{"compound": "CoNiO2", "space_group": "P2/m, monoclinic", "system": "+2.4% equibiaxial strain in (001)", "method": "DFT (PBEsol)", "remark": "doubtful", "mean density of states in a window of roughly ±0.4 eV centred on E_F [states/eV per atom]": 0.935}
{"compound": "BaTiO3", "space_group": "Amm2, orthorhombic", "system": "uniaxial strain ε = +3% along [010]", "experiment": "unstrained BaTiO3 (Amm2): volume 12.87 Å³/atom (diffraction)", "method": "rigid-ion Morse (force field)", "remark": "doubtful", "cell volume per atom [A^3/atom]": 13}
{"compound": "HfSi2C3", "space_group": "P3m1, trigonal", "method": "DFT (r2SCAN)", "remark": "doubtful: it includes the strain energy of another functional's geometry", "E_form [eV/atom]": 0.4}
{"compound": "PtNiAl2", "space_group": "Pmn21, orthorhombic", "system": "-1% equibiaxial strain in (100)", "method": "SevenNet-0 (machine-learned potential)", "E(ε) − E(0) [meV/atom]": 1.358, "mean in-plane stress σ_∥ (positive = tensile) [GPa]": -1.569}